Simulation summary

| Formula | Space group | System | Method | Remark | Result | measured |
|---|---|---|---|---|---|---|
| RhSn$_8$Ge$_{15}$O$_{48}$(111) | P1, triclinic | - | DFT-r2SCAN | - | specific surface energy 0.99 J m-2 | - |
| hexagonal TaSi$_2$ | - | - | DFT-r2SCAN | - | cell volume per atom 14.4 Å³ per atom | volume = 14.47 Å³/atom (diffraction) |
| Cu$_2$HgSnSe$_2$S$_2$(100) | C2, monoclinic | - | r2SCAN+rVV10 | - | specific surface energy 0.44 J m-2 | - |
| TlY3N2 | P63/mmc | neutral N vacancy, N-rich | DFT-r2SCAN | - | E$_{form}$ 4.63 eV | - |
| MnSi$_{31}$B$_{16}$P$_{16}$ | C2, monoclinic | - | DFT-r2SCAN | - | formation energy from the elements -0.18 eV atom⁻¹ | - |
| Nb | Pm-3n, cubic | non-spin-polarized | r2SCAN+rVV10 | - | density ρ 8.41 g cm⁻³; cohesive energy (E$_{coh}$) 6.67 eV atom⁻¹; N(E$_F$) 1.265 per eV per atom | Nb (Im-3m): cohesive energy = 7.57 eV per atom (tabulated as surface binding energy, taken equal to cohesive energy); Nb (bc cubic, Im-3m): density = 8.57 g/cm³ (293 K) |
| monoclinic RbTaO$_3$ | - | - | r2SCAN+rVV10 | - | density ρ 6.34 g cm⁻³; ΔE vs. competing phases 9 meV per atom; cohesive energy (E$_{coh}$) 6.40 eV atom⁻¹ | - |
| stibioclaudetite (SbAsO$_3$) | - | germanium on the arsenic site | the study of a defect (r2SCAN+rVV10, against HSE06's band edges) | - | defect formation energy at mid-gap under the most favorable growth conditions 1.51 eV | - |
| TaAl$_2$ | I4$_1$/amd, tetragonal | - | DFT-r2SCAN | - | cell volume per atom 15.9 Å³ per atom | - |
| Ba$_8$HgNi$_7$F$_{32}$ | P1, triclinic | - | r2SCAN+U | the magnetic order is undecided | net magnetic moment μ 0.04 μB per atom | - |
| Rh$_3$TlSnS$_2$ | R-3m, rhombohedral | - | DFT-HSE06 | - | calculated E$_g$ (direct) 0.39 eV; calculated band gap including spin-orbit coupling 0.13 eV | - |
| BaSrTi2O6 | I4mm | carriers: electrons | HSE06 with spin-orbit coupling where it matters, at 300 K | - | electron density-of-states effective mass (HSE06) 1.09 m₀ | - |
| Ni2DySi2 | I4/mmm | - | DFT-r2SCAN | - | bulk modulus B 149 GPa | - |
| CrAu7 | Fm-3m | (111) surface | RPBE | - | H adsorption energy (RPBE) 0.11 eV; O adsorption energy (RPBE) 0.52 eV; RPBE adsorption energy of H relative to that of O -0.41 eV | - |
| Cu$_{16}$Mg$_8$Ge$_7$IrTe$_{32}$ | C2, monoclinic | - | r2SCAN+rVV10 | - | formation energy from the elements -0.29 eV atom⁻¹ | - |
| PbFCl-type CaBrF | P4/nmm | - | DFT-HSE06 | - | calculated band gap E$_g$ 6.59 eV | - |